Calculated properties

With LAK, we obtain for the (100) face of stishovite (SiO₂) (18.9 Å film) a VBM depth below vacuum of 9.07 eV. Experiment gives SiO2 (amorphous) an ionisation energy of 9.4 eV.

Calculations on the (112̄0) face of C40 TaSi₂ (8.7 Å film) with DFT-LDA yield a density of states N(E) averaged over approximately EF ± 0.2 eV of 0.336 states/eV per atom.

Calculations on ordered Al₀.₂₅Ga₀.₇₅Sb [No. 215] with DFT (PBE) (remark: doubtful: the smearing may have much effect on the result) yield a bulk modulus of 39 GPa.

Calculations on the (112̄0) face of ZrNbCN [No. 160] (4.8 Å film) with DFT (PBEsol) (remark: doubtful) yield a density of states N(E) averaged over approximately EF ± 0.2 eV of 0.444 states/eV per atom.

With DFT (r2SCAN), we obtain for AlGaO₃ [No. 161] a bulk modulus of 244 GPa.

Calculations on the (100) face of Au₂Cu₂InSn [No. 107] (4.0 Å film) with PET-MAD-S 1.6 (machine-learned potential) yield a γ_surf of 0.92 J/m².

Calculations on a neutral Ta-on-Ag antisite in Ta2AgCu3 [P3m1] (24-atom cell, from the pure elements) with DFT (PBEsol) yield an E_form of 1.17 eV.

With DFT (PBEsol), we obtain for the (110) face of CaB₆ [No. 221] (11.7 Å film) a calculated band-gap energy of 0.00 eV. Experimentally, bulk CaB6 (cubic hexaboride, Pm-3m) has a band gap of 1.15 eV (single crystal, ARPES combined with RIXS and x-ray absorption).

Calculations on the (100) face of Na₃VO₄ [No. 121] (12.5 Å film) with DFT (PBEsol) yield a calculated band-gap energy of 2.50 eV.

With MACE-MPA-0 (machine-learned potential), we obtain for ZrTiPd₂Sn₂ [No. 115] a cell volume per atom of 20.8 Å^3/atom.

Calculations on the (010) face of Y₂Sc₃AlN₆ [No. 12] (4.9 Å film) with PET-OMat-S (machine-learned potential) yield a γ_surf of 2.36 J/m².

Calculations on a Se_P center in MnTiP₂ [No. 164] (12.5% Se) with DFT (PBE) yield a lattice parameter a of 3.422 Å, a c of 5.810 Å, a mean dopant-site bond length (CN = 6) of 2.548 Å and a relative change in mean atomic volume of 2.178 %.